According to BLYP, ordered Ge0.2Si0.8 in I-4m2 has a lowest optical phonon at the zone centre (negative if imaginary) of 87.19 cm⁻¹. According to PBEsol, CdIn4As4Se in R3m (remark: without LO-TO splitting) has a highest zone-center phonon of 219 cm-1. According to rVV10, ordered CaGa0.5Al0.5 in R3m (lattice parameters set to Ba2GaAl values) (remark: doubtful: differences from other cells or methods may come from unequal k-meshes, smearings or other settings; without LO-TO splitting) has a highest zone-center phonon of 277 cm-1. At the HSE06 level, LaRhAsO in P4/nmm (remark: doubtful: it includes the strain energy of another functional's geometry) shows a formation energy of -2.14 eV/atom. According to r2SCAN, CdHgS2 in P3m1 (1 + 1 superlattice) (remark: doubtful) has a lattice thermal conductivity along the c axis at 300 K of 1.572 W/(m K). According to r2SCAN, SrAg2Al in R-3m (remark: doubtful) has a Drude plasma energy (along c) of 3.046 eV and a resistivity times mean free path, ρλ (along c) of 34.63 10⁻¹⁶ Ω m². At the rVV10 level, In5N2PAs2 in R3m (remark: doubtful: it includes the strain energy of another functional's geometry) shows a formation energy of 0.09 eV/atom. At the PBEsol level, Ir2PtZn4 in Cmmm (remark: without LO-TO splitting) shows a highest zone-center phonon of 258 cm-1. According to rVV10, GeAsSe in Pnna (+2.25% axial strain in the [010] direction) has an energy relative to the unstrained cell of 1.913 meV/atom and a uniaxial stress, positive in tension of 1.031 GPa. According to LDA (VWN), Ga2BP3 in P3m1 has a hole mass (harmonic mean over directions) of 0.234 m_e. At the GLLB-SC level, B2PAs in P-4m2 (-2.4% axial strain in the [100] direction) shows a calculated smallest direct gap of 1.487 eV. According to r²SCAN+SOC, Cu2Ag2Al in I4/mmm has a formation energy of -0.07 eV/atom. At the PBEsol level, GaAl6BN8 in P-4m2 shows a lowest optical phonon at the zone centre (negative if imaginary) of 195.8 cm⁻¹, a mean electronic relative permittivity of 4.909, a mean lattice thermal conductivity at 300 K of 63.67 W/(m K), a lattice thermal conductivity across the c axis at 300 K of 64.55 W/(m K), a lattice thermal conductivity along the c axis at 300 K of 61.92 W/(m K) and a mean lattice thermal conductivity at 300 K with a single isotope of each element of 65.53 W/(m K). At the r2SCAN level, HfBC in P63/mmc shows a resistivity at 300 K of 22.1 μΩ cm. According to HSE06, Ga2AlN3 in P3m1 (+1% axial strain in the [0001] direction) has a calculated band gap of 3.55 eV. Experimentally, Ga2AlN3 (alloy, P63mc) has a band gap of 4.09 eV (film, photoluminescence peak). At the r2SCAN level, Mg4BiAsN6 in Cm (lattice parameters set to Mg4BiSbN6 values) (remark: without LO-TO splitting) shows a highest zone-center phonon of 735 cm-1.